| Compound | Symmetry | System | Method | Remark | Result | lab value |
|---|---|---|---|---|---|---|
| beta-Li3TaO4 | C2/c | -3% uniaxial strain along [100] | DFT-r2SCAN | - | calculated band gap 5.09 eV | unstrained Li3TaO4 (C2/c): smallest direct gap 4.85 eV (diffuse reflectance) |
| PdNi | Cmcm | spins ferromagnetic | mBEEF | - | magnetic moment 0.56 μB/atom | - |
| Tl<sub>2</sub>AgRhCl<sub>6</sub> | #225 | - | PET-OMAD-S (machine-learned potential) | - | bulk modulus 41 GPa | - |
| Cs<sub>2</sub>MgSi | #63 | - | SOGGA | without LO-TO splitting | highest zone-center phonon 375 cm-1 | - |
| LaLuO<sub>3</sub> | #156 | - | DFT-PBEsol | - | static dielectric constant 21.1 | LaLuO3 (perovskite, Pnma): static permittivity 22 (single crystal) |
| SrHOCl | P63mc | - | DFT-r2SCAN | - | calculated band gap 5.68 eV | - |
| antiperovskite Fe<sub>3</sub>CuN | - | - | DFT (LDA) | - | volume 9.6 Å³/atom | - |
| Heusler NbCo<sub>2</sub>Al | #225 | at 8 GPa | GAM | - | density of states within about 0.2 eV of the Fermi level 0.248 states/eV per atom; mean Fermi velocity 3.598 10⁵ m/s; spin polarisation near the Fermi level 94.86 %; largest spin moment on one atom 1.119 μB | NbCo2Al (Fm-3m) at ambient pressure: ordered moment 0.67 μB (for Co) |
| ZnNiO<sub>2</sub> | #160 | spins 90° spiral | WC | - | density of states within about 0.4 eV of the Fermi level 0.707 states/eV per atom; largest spin moment on one atom 1.281 μB; energy relative to the parallel start 99.73 meV per Ni atom | - |
| Ti<sub>6</sub>C<sub>5</sub>S | #12 | - | AM05 | - | density of states within about 0.4 eV of the Fermi level 0.303 states/eV per atom | - |
| C<sub>12</sub>H<sub>4</sub>N<sub>4</sub>S<sub>3</sub> | #33 | at 1.5 GPa | r2SCAN+D3(BJ) | - | change in volume -8.228 % | - |
| BaCu | Pnma | - | DFT-PBEsol | - | density of states within about 0.2 eV of the Fermi level 0.650 states/eV per atom | - |
| CaBiSe<sub>2</sub>Br | #12 | - | DFT-PBEsol | - | volume 29.4 Å³/atom | - |
| Ag<sub>3</sub>AsO<sub>4</sub> | #218 | - | DFT-PBEsol | - | formation energy -0.57 eV/atom | formation enthalpy -634 kJ/mol (at 298 K) |
| MgGeS<sub>2</sub> | #123 | - | DFT-r2SCAN | - | formation energy -0.89 eV/atom | - |
| RbAgC<sub>2</sub> | #131 | - | DFT-PBEsol | - | formation energy 0.45 eV/atom | - |
| RuPtP | #216 | - | DFT-HSE06 | doubtful: it includes the strain energy of another functional's geometry | formation energy -0.66 eV/atom | - |
| SiSn | #186 | - | DFT-HSE06 | - | bulk modulus 65 GPa | - |
| PdCo4Ag | F-43m | - | PBEsol+SOC | - | magnetic moment 1.22 μB/atom | - |
| Ba<sub>2</sub>Cu<sub>3</sub>Se<sub>2</sub>Te<sub>2</sub> | #139 | - | DFT-r2SCAN | - | density of states within about 0.2 eV of the Fermi level 0.137 states/eV per atom | - |
| Hf<sub>6</sub>CoSe<sub>2</sub> | #189 | - | WC | doubtful: it includes the strain energy of another functional's geometry | formation energy -0.67 eV/atom | - |
| Li3CeSb2 | P-3m1 | - | WC | - | largest spin moment on one atom 0.804 μB | - |
| PbCd4Se5 | Imm2 | - | DFT-r2SCAN | - | calculated smallest direct gap 1.803 eV | - |
| Pb<sub>3</sub>Hg<sub>2</sub>S<sub>4</sub>Se | #119 | on the lattice of Cd3Hg2S4Se | DFT (LDA) | - | calculated band gap 0.15 eV | - |
| CrWB<sub>8</sub> | #31 | - | PET-OMat-S (machine-learned potential) | - | volume 8.0 Å³/atom | - |
| Ti<sub>3</sub>Si<sub>2</sub>O | #12 | - | r2SCAN+D3(BJ)-ATM | - | density of states within about 0.4 eV of the Fermi level 0.579 states/eV per atom | - |
| Cs3K3P2 | R-3m | - | MACE-MPA-0 (machine-learned potential) | - | formation energy -0.04 eV/atom | - |
| Ca2Ir4LiSi3 | P-4m2 | - | AM05 | - | formation energy -0.76 eV/atom | - |
| HfZr<sub>4</sub>C<sub>4</sub>N | #139 | - | N12 | - | volume 12.2 Å³/atom | - |
| AsSO | I4/mmm | - | HLE17 | - | calculated band gap 0.37 eV | - |
| La<sub>2</sub>Pd<sub>2</sub>Au<sub>3</sub> | #12 | - | rMS-RPBEl | doubtful: it includes the strain energy of another functional's geometry | formation energy -0.80 eV/atom | - |
| N | #136 | - | vdW-DF3-opt1 | - | hole mass (harmonic mean over directions) 4.579 m_e | - |